Computed values

Within optB88-vdW, Hg in C2/m is found to have a ΔE relative to P6/mmm of -1.52 meV/atom.
cubic perovskite SrNbO3 in Pm-3m was studied in GGA-PBE, where its electronic density of states near the Fermi level (within about 0.2 eV) equals 0.230 states/eV per atom.
Ga2AlNAs2 in P3m1 (+1.5% (0001) biaxial strain) was studied in GGA-PBEsol, where its electronic density of states near the Fermi level (within about 0.2 eV) equals 0.101 states/eV per atom.
Al3B3N5As in Cm was studied in HSE06@PBE, where its theoretical smallest valence-to-conduction band gap at the same k-point equals 1.912 eV.
Ti2NbMoSi8 in Pmm2 was studied in GGA-PBE, where its formation energy equals -0.41 eV per atom.
Fe2CoNi in P3m1 was studied in LDA, where its electronic density of states near the Fermi level (within about 0.2 eV) equals 1.762 states/eV per atom and its average vF equals 2.133 10⁵ m/s.
Within GLLB-SC, ZnCdSSe in Pm (-2% uniaxial strain along [010]) is found to have an orientationally averaged effective hole mass (harmonic average) of 0.332 mₑ.
Within PBE+D3, Bi2Sb4Te9 in P-3m1 (-1.5% (0001) biaxial strain) is found to have a theoretical smallest valence-to-conduction band gap at the same k-point of 0.321 eV.
Within GW (G₀W₀@PBE), HfSnS2Se2 in P3m1 (uniaxial [11-20] strain of -2.25%) is found to have a theoretical energy band gap of 1.18 eV.
Within PBE+D3(BJ), 1T-NbTe2 in P-3m1 is found to have a formation energy of -0.42 eV per atom.
GeTe in P63/mmc was studied in LDA, where its cell volume per atom equals 25.4 Å^3/atom. In the lab, GeTe (Fm-3m) shows a volume of 26.81 Å³/atom (diffraction).
Within PW91, ordered Ga0.8Al0.2As in Cm (under uniaxial strain of +2% in the [010] direction, other dimensions fixed) (remark: doubtful: the gap is so narrow that the bands may be inverted) is found to have an orientationally averaged effective hole mass (harmonic average) of 0.086 mₑ.